First-principles data

K4ZnBiAs in R3m; DFT (PBE); ΔE$_f$: -0.4 eV/atom
rhombohedral ordered Ga$_{0.75}$Al$_{0.25}$P in R3m, +2.4% biaxial strain in the (0001) plane; DFT (PBE); cell parameter a: 3.986 Å; lattice parameter c: 75.49 Å; volumetric mass density: 3.453 g/cm^3; average nearest-neighbor distance ⟨d$_{NN}$⟩: 2.387 Å; shortest Ga–neighbor distance in the first coordination shell: 2.385 Å; longest Ga–neighbour distance in the first coordination sphere: 2.426 Å
rhombohedral Co$_2$AgCu$_2$ in R-3m, -1.2% biaxial strain in the (0001) plane; DFT (PBE); lattice strain perpendicular to the (0001) planes: 0.821 %
MoReSe$_4$, 2D slab, -1.5% biaxial strain in its plane; PW91; near-Fermi-level density of states (DOS, window half-width ≈ 0.2 eV): 0.392 states/eV per atom
monoclinic Hf$_2$Ti$_3$NbN$_6$ in C2/m; DFT (PBEsol); ΔE$_f$: -1.8 eV/atom
monoclinic LiGaAs$_2$O$_7$ in C2; r2SCAN meta-GGA; calculated minimum direct band gap: 3.570 eV
Nb2CN in P4/mmm, +3% shear strain between [001] and [110]; optB88-vdW; ⟨v$_F$⟩: 7.428 10⁵ m/s; ΔE vs. the undeformed cell: 4.039 meV/atom; tangential stress: 3.928 GPa
SiC4 in R3m, +2% biaxial strain in the (0001) plane; DFT (PBE); cell parameter a: 2.832 Å; lattice parameter c: 34.06 Å; volumetric mass density: 3.206 g/cm^3; average nearest-neighbor distance ⟨d$_{NN}$⟩: 1.626 Å; shortest C–neighbor distance in the first coordination shell: 1.524 Å; longest C–neighbour distance in the first coordination sphere: 1.862 Å
trigonal tellurium, -2% uniaxial strain along [11-20]; PBE+D3 (remark: doubtful: the gap is so narrow that the bands may be crossed or inverted); calculated minimum direct band gap: 0.099 eV; vs experiment: unstrained Te (P3121): band gap 0.33 eV (0 K)
M'-yttrium tantalate in P2/c; DFT (PBEsol); V/N: 12 Å³/atom; vs experiment: volume 12.22 Å³/atom (diffraction)
orthorhombic ordered GeS$_{1.5}$Se$_{0.5}$ in Imm2; DFT (PBE) (remark: doubtful: it includes the strain energy of another functional's geometry); ΔE$_f$: -0.1 eV/atom
rutile-type nickel fluoride; MACE-MPA-0 (machine-learned potential); V/N: 11 Å³/atom; vs experiment: volume 11.11 Å³/atom (diffraction)
CaCu5-type LaCo$_5$ in P6/mmm, +2.4% biaxial strain in the (11-20) plane; PET-OMat-S (machine-learned potential); V/N: 15 Å³/atom; vs experiment: unstrained LaCo5 (P6/mmm): volume 14.96 Å³/atom (diffraction)
tetragonal Co$_4$FePt$_3$ in I4/mmm, +1% biaxial strain in the (001) plane; r2SCAN+rVV10 (remark: doubtful: it includes the strain energy of another functional's geometry); ΔE vs. the undeformed cell: 0.283 meV/atom
trigonal Ca$_4$As$_2$S in P3m1; LAK; calculated electronic band gap: 0.0 eV
hexagonal WReS$_4$ in P-6m2; optB88-vdW; magnetic moment: 0.1 μB/atom